{"formula": "CaGePt", "sg": "Pnma", "xc": "r²SCAN", "calculated band gap [eV]": 0.00}
{"formula": "hexagonal magnesium boron nitride", "xc": "evGW0", "calculated band gap [eV]": 3.51}
{"formula": "alpha-O₄Sr₂V", "xc": "r2SCAN+U", "calculated band gap [eV]": 0.84, "measured": "O4Sr2V (I4/mmm): band gap = 0.2 eV (film, optical conductivity)"}
{"formula": "HfB2O5", "sg": "P21/c", "xc": "r2SCAN0", "calculated band gap [eV]": 7.44}